Computed values

At the PBE+D3(BJ) level, CdI2-type TiTe2 (+2% isotropic strain within the (0001) plane) shows a density of states within about 0.2 eV of the Fermi level of 0.472 states/eV per atom, a mean Fermi velocity of 4.175 10⁵ m/s, an energy relative to the unstrained cell of 6.145 meV/atom and a mean in-plane stress, positive in tension of 1.857 GPa.

According to PET-OMat-S (machine-learned potential), MoPdSi in F-43m has a formation energy of 0.30 eV per atom.

At the PBE level, AsNbO4 in Cmcm (remark: doubtful) shows a mean electron effective mass of 0.55 electron masses.

Measurements on Si0.5Ge0.5 (diamond-type random alloy, Fd-3m) find a highest zone-centre phonon of 490 cm⁻¹ (film, 300 K, Raman scattering). According to PBEsol, zinc-blende SiGe (remark: without LO-TO splitting) has a highest zone-center phonon frequency of 406 cm⁻¹.

According to LDA, LiCNi3 in Pm-3m has a density of states within about 0.2 eV of the Fermi level of 0.934 states/eV per atom, a spin polarisation near the Fermi level of 9.72 % and a largest spin moment on one atom of 0.095 μB.

Experiment gives Li8SnO6 (R-3) a volume of 8.77 Å³/atom (diffraction). According to SevenNet-0+D3(BJ) (machine-learned potential), Li8SnO6 in R-3 has a volume of 8.6 Å³ per atom.

In the lab, NiO (R-3m) shows a shear modulus of 90.5 GPa (trigonal, single crystal, 296 K, Hill average from single-crystal constants, ultrasonic pulse) and a Young's modulus of 231.9 GPa (single crystal, 298 K, Voigt-Reuss-Hill average of measured pseudocubic elastic constants). At the r²SCAN level, NiO in R-3m shows a shear modulus (Hill average) of 101.5 GPa, a Young's modulus (Hill average) of 263.8 GPa, an elastic constant C11 of 350.7 GPa, an elastic constant C12 of 147.1 GPa, an elastic constant C13 of 162.2 GPa and an elastic constant C33 of 323.6 GPa.

At the B3LYP level, Pb2SnTiO6 in P4mm shows a calculated smallest direct gap of 3.859 eV.